First-principles data

Calculations on TaTiC2 in P4/mmm (+2.4% uniaxial strain along [100]) with PET-OMat-S (machine-learned potential) yield a V/N of 10.9 Å^3/atom.
Calculations on PdCo in C2/m with DFT (PBE) yield an electronic DOS in a window of about ±0.2 eV centered on the Fermi energy of 1.201 states/eV per atom, a mean Fermi speed of 2.574 10⁵ m/s, a spin polarization near the Fermi level of -78.63 % and a maximum spin magnetic moment on a single atom of 1.925 μB. Measurements on Co0.5Pd0.5 (alloy, Fm-3m) find an ordered moment of 1.97 μB (for Co, magnetic diffuse neutron scattering).
With DFT (r2SCAN), we obtain for NaPdVF₆ in P31c a maximum spin magnetic moment on a single atom of 1.660 μB.
With DFT (LDA), we obtain for MgBi2TiO6 in R3 a formation energy of -2.46 eV/atom.
Calculations on Hf2ZrTiO8 in Pmm2 with SCAN yield a calculated minimum direct energy gap of 3.233 eV.
Calculations on TaNbCo6 in P4/mmm (+1.6% uniaxial strain along [001]) with DFT (PBE) yield an average transverse strain of -0.490 %.
With DFT (PBE), we obtain for Al2PSb in P3m1 (remark: without LO-TO splitting) a highest optical phonon frequency at Γ of 402 cm^-1.
With MACE-MPA-0+D3(BJ) (machine-learned potential), we obtain for Ga₃P₂As in I4̄m2 an elastic stiffness c44 of 53.84 GPa, a Poisson's ratio νH in the Hill approximation of 0.286, an empirical Vickers hardness estimate of 6.230 GPa, a polycrystalline longitudinal elastic wave velocity vl of 5.509 km s⁻¹, a transverse elastic wave velocity in the polycrystal of 3.014 km s⁻¹ and a Debye temperature from elastic constants of 362.2 K.
Calculations on ordered Hf₀.₅Zr₀.₅O₂ in Pc (at 2.5 GPa) with PET-OMat-S (machine-learned potential) yield a V/N of 11.7 Å^3/atom.
Calculations on WSiC2 in P3m1 with PET-MAD-S 1.6 (machine-learned potential) yield a bulk modulus B0 of 238 GPa.
Calculations on rocksalt scandium nitride (on the lattice of HfN) with DFT (LDA) yield an electronic DOS in a window of about ±0.2 eV centered on the Fermi energy of 0.029 states/eV per atom.
Calculations on BaCd₄La in F4̄3m with PET-MAD-S 1.6 (machine-learned potential) yield a bulk modulus B0 of 42 GPa.
With DFT (r2SCAN), we obtain for AuIn4 in Ccce (+2% biaxial strain in the (010) plane, other dimensions held) (remark: doubtful) an energy difference ΔE with respect to the unstrained lattice of 6.717 meV per atom.
With PET-MAD-S 1.6 (machine-learned potential), we obtain for PbMgSeTe in R3m (on the lattice of PbCdSeTe) a lowest ω_opt(Γ) (< 0 if imaginary) of 52.31 cm^-1.
With PBE+D4, we obtain for CdI2-type magnesium bromide a V/N of 26.7 Å^3/atom.
With PBE0, we obtain for calcium titanate (CaTiO₃) in Pm3̄m (on the lattice of SrTiO3) a calculated VBM–CBM gap of 4.04 eV. In experiments on unstrained CaTiO3 (perovskite, Pnma), the band gap is 3.5 eV (approximate).